First-principles data

According to DFT (LDA), orthorhombic hafnium pentatelluride in Cmcm has a calculated band gap Eg of 0.00 eV. Experiment gives it a band gap of 0.03 eV (single crystal, 185 K, ARPES). According to rev-vdW-DF2, cubic hydrogen iodide in Fm-3m (pressure: 1.5 GPa) has a calculated band gap Eg of 0.00 eV. At the DFT-r2SCAN level, tetragonal N1 Ni1 Zn1 in P4/mmm shows a volume per atom of 11.0 Å3/atom. At the DFT (LDA) level, Sn2TeO6 in P-31m shows a hole conductivity effective mass (directional harmonic mean) of 3.182 m₀. At the DFT-PBEsol level, tetragonal Ba1 Cu2 O2 in I41/amd shows a lowest zone-center optical phonon frequency (negative if imaginary) of 38.91 cm-1. At the DFT-r2SCAN level, orthorhombic Au2 Ge1 Sr1 Te4 in I222 (remark: doubtful: it relaxed to a cell whose proportions differ from the given one's by over 8%) shows a volume per atom of 32.8 Å3/atom. At the MACE-MPA-0 (machine-learned potential) level, orthorhombic Be1 Mg1 Se4 Zn2 in Aem2 shows a polycrystalline transverse sound velocity of 2.495 km s⁻¹ and an elastic Debye temperature θD of 292.5 K. At the PET-MAD-S 1.6 (machine-learned potential) level, rhombohedral Pb7 S6 Te1 in R-3m shows a volume per atom of 27.9 Å3/atom. According to DFT-PBEsol, tetragonal Fe1 Pd4 Zn1 in P4/mmm (shear strain of +3.6% between the [110] and [001] directions) (remark: not the ground state) has a calculated band gap Eg of 0.00 eV. At the DFT-r2SCAN level, trigonal C4 Mo2 Si1 Ti1 in P3m1 shows an electronic DOS in a window of about ±0.2 eV centered on the Fermi energy of 0.512 states/eV per atom, a Hill-averaged shear modulus GH of 62.00 GPa, an E_VRH of 169.4 GPa, a stiffness matrix element C11 of 304.8 GPa, a stiffness matrix element C12 of 152.3 GPa and a stiffness matrix element C13 of 160.1 GPa. According to DFT-PBEsol, rhombohedral ordered GeS0.25Te0.75 in R3m (remark: without LO-TO splitting) has an ω_max(Γ) of 231 cm-1. At the BLYP level, tetragonal Mg1 Ni5 Sn1 in P4/mmm (in the MgPd5Sn lattice) shows an electronic DOS in a window of about ±0.2 eV centered on the Fermi energy of 1.225 states/eV per atom, a spin polarisation of the electronic states near the Fermi level of -55.41 % and a largest single-site spin moment (m_max) of 0.385 μ_B. According to OFR2, tetragonal ordered Ni3Si0.5Ge0.5 in P4/mmm ([100] axis strained uniaxially by -1%) has a ΔE vs. the undeformed cell of 0.879 meV/atom and a uniaxial stress σ (positive in tension) of -2.327 GPa. At the DFT-PBEsol level, Lu4ZrAg5 in P4/mmm shows a lowest zone-center optical phonon frequency (negative if imaginary) of 37.46 cm-1. According to DFT (LDA), monoclinic Br3 C3 N3 in C2/c (remark: doubtful) has an average electron effective mass of 1.82 m₀. According to DD-RSH-CAM, SrSc2S3O in Cmc21 (+2.25% biaxial strain in the (001) plane) has a calculated direct gap Eg,dir of 2.888 eV. According to DFT-PBEsol, rutile germanium dioxide in P42/mnm ([100] axis strained uniaxially by +1%) (remark: without LO-TO splitting) has an ω_max(Γ) of 812 cm-1. In experiments on unstrained GeO2 (rutile-type, P42/mnm), the highest zone-centre phonon is 873 cm⁻¹ (300 K, micro-Raman spectroscopy). At the r2SCAN+SOC level, monoclinic Ge3 Nb2 Zr2 in C2/m (+1.5% equibiaxial strain in (001)) shows an electronic DOS in a window of about ±0.2 eV centered on the Fermi energy of 0.412 states/eV per atom. According to DFT-HSE06, monoclinic Ag2 Ge1 S3 Se1 Sr1 in P21 has a calculated band gap Eg of 1.34 eV. At the rVV10 level, triclinic C12H4P2Se2 in P-1 (pressure: 6 GPa) (remark: doubtful: the cell isn't fully relaxed) shows a volume per atom of 11.3 Å3/atom. According to r2SCAN+D3(BJ), orthorhombic C2H6Br5SeTa in Cmc21 (pressure: 4 GPa) has a volume per atom of 16.4 Å3/atom. According to MACE-MPA-0 (machine-learned potential), trigonal Co4 Ni3 Pt3 in P3m1 has an E_f of 0.02 eV/atom. At the DFT-r2SCAN level, CaLa2Zn6 in P6/mmm (-0.75% uniaxial strain along [0001]) shows an electronic DOS in a window of about ±0.2 eV centered on the Fermi energy of 0.668 states/eV per atom, a ΔE vs. the undeformed cell of 0.244 meV/atom and a uniaxial stress σ (positive in tension) of -0.310 GPa. At the DFT-HSE06 level, X2-Y2SiO5 in C2/c (-2% biaxial strain in the (001) plane) shows a calculated direct gap Eg,dir of 6.642 eV. In the lab, unstrained Y2SiO5 (C2/c) shows an optical gap of 6.69 eV (8 K). At the PBEsol+DMFT level, trigonal S10 V4 Zr1 in P-3m1 (-3% equibiaxial strain in (0001)) shows a calculated band gap Eg of 0.00 eV. At the DFT-PBEsol level, tetragonal Co2 Ga1 Hf2 Pt2 Zn1 in P-4m2 (pressure: 1.5 GPa) shows a volume per atom of 14.7 Å3/atom. According to DFT-PBEsol, trigonal ordered Mg0.25Hg0.75Se0.75Te0.25 in P3m1 has a density of 6.928 g/cm³, a mean NN distance of 2.652 angstrom, a lattice parameter a of 4.389 angstrom, a c-axis lattice parameter of 14.23 angstrom and a mean bond length between the Hg site and its 4 nearest neighbours of 2.708 angstrom. According to PET-OMat-S (machine-learned potential), cubic Pu1 Rh3 in Pm-3m (+3.6% equibiaxial strain in (111)) has a lowest zone-center optical phonon frequency (negative if imaginary) of 71.68 cm-1. According to r2SCAN+D3(BJ), triclinic C2H8ClNOPb in P-1 (remark: doubtful) has a lattice parameter b of 5.833 angstrom. According to TPSS, hexagonal C1 Hf2 Sb1 in P63/mmc has an electronic DOS in a window of about ±0.2 eV centered on the Fermi energy of 0.456 states/eV per atom. According to mBEEF, rhombohedral ordered AlP0.5As0.5 in R3m (-1.6% equibiaxial strain in (10-10)) has a volume per atom of 21.1 Å3/atom. According to DFT-HSE06, monoclinic Cd1 Pb5 Se6 in C2/m has a volume per atom of 28.3 Å3/atom.